First-principles data

DFT-LDA run on cubic KTaO3 finished: volume = 12.3 Å³/atom [expt.: volume = 12.69 Å³/atom (298 K, diffraction)]
HSE06 hybrid DFT run on Zn6S5O (Pm) finished: formation energy = -1.00 eV/atom
r2SCAN meta-GGA run on ScZr3C (Pm-3m) finished: density of states within about 0.2 eV of the Fermi level = 1.018 states/eV per atom, Drude plasma energy (mean over directions) = 3.717 eV, resistivity times mean free path, ρλ (mean over directions) = 11.85 10⁻¹⁶ Ω m²
r2SCAN meta-GGA run on BeHg2Cd2S5 (Imm2) finished: volume = 23.1 Å³/atom
PET-MAD-S 1.6 (machine-learned potential) run on MgPbSnSe3 (P3m1) finished: elastic constant C44 = 36.84 GPa, Poisson's ratio (Hill average) = 0.284, longitudinal speed of sound in a polycrystal = 3.767 km/s, transverse speed of sound in a polycrystal = 2.068 km/s, elastic Debye temperature = 232.2 K
GGA-PBEsol run on La2Co3AgSi4 (C222) (remark: doubtful: the cell and its end members may not have kept one structure) finished: energy of mixing from LaAg2Si2 and LaCo2Si2 in the I4/mmm structure = 76.86 meV/atom
DFT-LDA run on double perovskite Ba2MgTeO6 finished: shear modulus (Hill average) = 86.61 GPa, Young's modulus (Hill average) = 214.6 GPa, elastic constant C11 = 222.8 GPa, elastic constant C12 = 93.80 GPa, elastic constant C44 = 105.5 GPa
HSE06 hybrid DFT run on Hg6ZnS2Se5 (R3m), +1.12% shear strain between [0001] and [1-100] finished: energy relative to the unstrained cell = 0.173 meV/atom, shear stress = 0.179 GPa